Computed values

Cr₃CoTe₈ (space group C2/m, #12)
functional: r2SCAN+rVV10
maximum local magnetic moment: 3.01 μ_B
saturation magnetization: 0.00 T
spin polarization ratio at the Fermi energy (absolute value): 0.00 %
ferromagnetic stabilization energy relative to the lowest competing magnetic order: -10 meV per magnetic atom

Ce₂NBr (space group P6₃/mmc, #194)
functional: DFT (r2SCAN)
atomic volume: 22.1 A^3/atom

Ag₂EuLiP₂ (space group P-3m1, #164)
functional: DFT (r2SCAN)
area fraction of {0001} facets in the Wulff shape: 18.6 %

LiInTe₂ (lithium indium telluride) (space group I-42d, #122)
functional: HSE06+D3
calculated E_gap: 2.47 eV
measured: band gap = 1.5 eV (tetragonal, direct)

CuSi₈As₈S₇ (space group P1, #1)
functional: r2SCAN+rVV10
crystal density: 3.48 g/cm^3
formation energy with respect to competing phases: 152 meV/atom
E_coh: 3.93 eV/atom
electronic density of states at the Fermi level N(EF): 0.09 per eV per atom

iron vanadate-I
functional: r2SCAN+U
E_f: -2.07 eV/atom
measured: formation enthalpy = -277.72 kcal/mol (298 K)

Sc₆TmLa₁₇O₃₆ (space group P1, #1), (001) slab
functional: DFT (r2SCAN)
E_surf: 1.05 J m⁻²

Lu₂CaSe₄ (space group Pnma, #62)
functional: DFT (r2SCAN)
E_f: -2.15 eV/atom

Nb₃TiO₆ (space group R-3, #148), (3-1-21) slab
functional: r2SCAN+U
E_surf: 1.15 J m⁻²

ordered Ba₀.₅Ca₀.₅O₂ (space group P-1, #2)
functional: DFT (r2SCAN)
crystal density: 4.43 g/cm^3
formation energy with respect to competing phases: 72 meV/atom
E_coh: 4.63 eV/atom

Zr6NiBi2 (space group P-62m), (10-10) surface, no spin
functional: DFT (r2SCAN)
work function: 3.88 eV

CoMgGe₂O₆ (space group C2/c, #15), (010) slab
functional: r2SCAN+U
ΔE_H* (anion site): 0.77 eV

RuCoSrO₅ (space group C2/c, #15), (100) slab
functional: DFT (r2SCAN)
ionization energy: 5.20 eV

skutterudite iridium triarsenide
functional: DFT (r2SCAN)
K0: 143 GPa
measured: bulk modulus = 150 GPa (skutterudite)

BiTh3Te2 (space group P4/mmm), temperature: 1200
functional: PET-MAD
spread in axial thermal expansivity (largest minus smallest) from 300 to 1200 K, by molecular dynamics with a foundation-model potential: 3.6 ppm/°C

NbHfSrNaO₆ (space group F-43m, #216)
functional: hybrid DFT (HSE06)
calculated direct gap Eg^dir: 4.04 eV
calculated SOC-corrected band gap: 3.99 eV
crystal density: 6.06 g/cm^3
formation energy with respect to competing phases: 24 meV/atom

CdCu₄Si₂S₇ (space group Cc, #9), (11-1) slab
functional: DFT (r2SCAN)
E_surf: 0.37 J m⁻²

W₂TaB₄ (space group Immm, #71)
functional: r2SCAN+rVV10
E_f: -0.52 eV/atom

V₂AlO₄ (space group Fd-3m, #227)
functional: DFT (r2SCAN)
elastic shear modulus: 92 GPa
Young modulus: 241 GPa

BaLiSb (space group P6₃/mmc, #194)
functional: DFT (r2SCAN)
calculated E_gap: 1.10 eV

TiZr₂Si₂ (space group P4/mbm, #127)
functional: DFT (r2SCAN)
elastic shear modulus: 99 GPa
Young modulus: 241 GPa

Tl₃BO₃ (thallium(I) orthoborate) (space group P6₃/m, #176)
functional: r2SCAN+rVV10
net magnetic moment μ: 0.00 μB per atom

Mg₃NF₃ (space group Pm-3m, #221), gap: HSE06, wavelength: 589, thickness: 500
functional: r2SCAN with independent particles and HSE06's gap, at long wavelengths
static refractive index in the independent-particle approximation: 1.60
IPA birefringence Δn(0) in the static limit: 0.000

Ni₆Ca₃Sb₄As₂ (space group Immm, #71), (130) slab
functional: the study of adsorption in BEEF-vdW (on RPBE's structures)
standard deviation of the carbon adsorption energy over the BEEF-vdW ensemble: 0.23 eV
BEEF-vdW uncertainty in the adsorption energy of CH₃: 0.09 eV
BEEF-vdW error estimate for the adsorption energy of C relative to that of CH₃: 0.25 eV

AgB₃O₅ (space group Pna2₁, #33)
functional: hybrid DFT (HSE06)
calculated E_gap: 4.01 eV

ReSeS (rhenium sulfide selenide) (space group P-1, #2), arsenic-for-selenium substitution
functional: the study of a defect (r2SCAN+rVV10, along one configuration coordinate)
defect Huang-Rhys factor S: 3.8
width of the acceptor-related luminescence band at room temperature: 0.17 eV

HfBa₂Li₂Se₅ (space group C2/m, #12)
functional: hybrid DFT (HSE06)
E_f: -1.80 eV/atom

BeGeN2 (space group Pmc21)
functional: an optimally tuned hybrid with spin-orbit coupling
calculated E_gap: 5.33 eV
measured: band gap = 4.9 eV (powder, diffuse reflectance)

1T-Sc2CCl2 (space group P-3m1)
functional: r2SCAN+rVV10
crystal density: 3.18 g/cm^3
formation energy with respect to competing phases: -58 meV/atom
E_coh: 5.63 eV/atom

MoSi₁₅C₁₆ (space group I-43m, #217)
functional: DFT (r2SCAN)
net magnetic moment μ: 0.00 μB per atom

InAl3N4 (space group Cm), V on In's site
functional: r2SCAN, against HSE06's band edges
position of the defect's donor level below E_CBM: 1.07 eV
distance of the deepest charge transition level from the closer band edge: 1.46 eV

Wadsley–Roth VNb₉O₂₅, (100) slab
functional: r2SCAN+rVV10
electron affinity (semilocal DFT): 5.11 eV
depth of the valence band maximum below the vacuum level in semilocal DFT: 7.67 eV